Simulation summary

Calculations on La<sub>3</sub>RhTe<sub>2</sub> (#139) with DFT-HSE06 yield a volume per atom of 32.0 Å^3/atom.

With DFT-r2SCAN, we obtain for zinc-blende SiGe a volume per atom of 21.3 Å^3/atom.

Calculations on Hf<sub>4</sub>TiS<sub>5</sub>Se<sub>5</sub> (#156) (-1% biaxial strain in the (0001) plane) with r²SCAN+D3(BJ) yield a volume per atom of 22.8 Å^3/atom.

Calculations on SrRuFeO<sub>6</sub> (#163) (-3% biaxial strain in the (0001) plane) with DFT-r2SCAN yield a volume per atom of 12.7 Å^3/atom.

With DFT-PBEsol, we obtain for VZnGa2 (I-4m2) (+2.4% uniaxial strain along [001]) a volume per atom of 14.3 Å^3/atom.

With PET-OMAD-S (machine-learned potential), we obtain for Ti<sub>4</sub>NiRh (#123) (-1% biaxial strain in the (001) plane) a volume per atom of 14.4 Å^3/atom.

Calculations on Rh<sub>5</sub>Pt<sub>4</sub> (#139) (-0.75% uniaxial strain along [110]) with SevenNet-l3i5 (machine-learned potential) yield a volume per atom of 14.8 Å^3/atom.

With DFT-r2SCAN, we obtain for Ba<sub>2</sub>ZnBi<sub>2</sub> (#72) (-2.4% uniaxial strain along [010]) a volume per atom of 37.4 Å^3/atom. As measured, unstrained Ba2ZnBi2 (Ibam) has a volume of 36.96 Å³/atom (200 K, diffraction).

Calculations on moganite (silicon(IV) oxide) (#15) (-3% uniaxial strain along [100]) with DFT-PBEsol yield a volume per atom of 12.7 Å^3/atom. Experiment gives unstrained SiO2 (C2/c) a volume of 12.67 Å³/atom (298 K, diffraction).

With DFT-PBEsol, we obtain for Nb<sub>2</sub>MoO<sub>8</sub> (#35) (-3.6% uniaxial strain along [010]) a volume per atom of 13.7 Å^3/atom.

With r²SCAN+D3(BJ), we obtain for Zr<sub>2</sub>Se<sub>5</sub>S (#6) a volume per atom of 23.4 Å^3/atom.

Calculations on Hf<sub>2</sub>Zr<sub>2</sub>Se<sub>7</sub>Te (#6) (-1.5% uniaxial strain along [100]) with BEEF-vdW yield a volume per atom of 28.1 Å^3/atom.

Calculations on TiZr<sub>7</sub> (#71) with DFT-r2SCAN yield a volume per atom of 22.4 Å^3/atom.

Calculations on La<sub>12</sub>Ga<sub>3</sub>Al (#123) with PET-OMat-S (machine-learned potential) yield a volume per atom of 30.3 Å^3/atom.

With DFT-PBEsol, we obtain for MoReS<sub>2</sub>Te<sub>2</sub> (#44) (-0.8% biaxial strain in the (001) plane) a volume per atom of 21.2 Å^3/atom.

With HSE06+D3, we obtain for InSeCl<sub>7</sub> (#1) a volume per atom of 30.6 Å^3/atom.

With DFT-PBEsol, we obtain for W<sub>6</sub>Ni<sub>7</sub> (#166) a volume per atom of 12.6 Å^3/atom.

With DFT-r2SCAN, we obtain for antiperovskite Ca<sub>3</sub>SnO (#221) (-0.75% biaxial strain in the (110) plane) a volume per atom of 22.2 Å^3/atom. As measured, unstrained Ca3SnO (Pm-3m) has a volume of 22.59 Å³/atom (diffraction).

With DFT-HSE06, we obtain for CdHgZn<sub>2</sub>S<sub>4</sub> (#42) a volume per atom of 22.7 Å^3/atom.

Calculations on Co6CuAg (Pmm2) (at 5 GPa) with DFT-r2SCAN yield a volume per atom of 11.4 Å^3/atom.

With DFT-r2SCAN, we obtain for monoclinic strontium monoaluminate (-0.5% biaxial strain in the (100) plane) a volume per atom of 13.6 Å^3/atom. When unstrained SrAl2O4 (P21) is measured, the volume is 13.71 Å³/atom (diffraction).

With SevenNet-l3i5 (machine-learned potential), we obtain for Co<sub>2</sub>FeNiS<sub>6</sub> (#146) (+0.75% uniaxial strain along [0001]) a volume per atom of 14.2 Å^3/atom.

Calculations on Ca6CTeCl6 (P4/mmm) with r²SCAN+rVV10 yield a volume per atom of 26.2 Å^3/atom.

With DFT-HSE06, we obtain for Rb<sub>4</sub>AgH<sub>5</sub> (#166) a volume per atom of 22.4 Å^3/atom.

Calculations on TaIrCu<sub>4</sub> (#216) with DFT-HSE06 yield a volume per atom of 12.7 Å^3/atom.

Calculations on W<sub>2</sub>Ru<sub>5</sub> (#166) (-1.2% biaxial strain in the (0001) plane) with DFT-r2SCAN yield a volume per atom of 14.1 Å^3/atom.

With MACE-MPA-0 (machine-learned potential), we obtain for MgBeSi<sub>2</sub>As<sub>4</sub> (#82) (-2% biaxial strain in the (001) plane) a volume per atom of 21.4 Å^3/atom.

Calculations on ZrRuFeSn (#131) with SevenNet-l3i5 (machine-learned potential) yield a volume per atom of 16.4 Å^3/atom.

With MS-B86bl, we obtain for Zr<sub>2</sub>Al<sub>3</sub> (#43) (-3% biaxial strain in the (001) plane) a volume per atom of 18.0 Å^3/atom.

With PET-OMat-S (machine-learned potential), we obtain for TaTiNbMo<sub>5</sub> (#107) a volume per atom of 16.3 Å^3/atom.

Calculations on YInOSe<sub>2</sub> (#129) with OFR2 yield a volume per atom of 20.8 Å^3/atom.

Calculations on CaLa<sub>3</sub>Pt<sub>2</sub>Si<sub>2</sub> (#2) with DFT-r2SCAN yield a volume per atom of 25.6 Å^3/atom.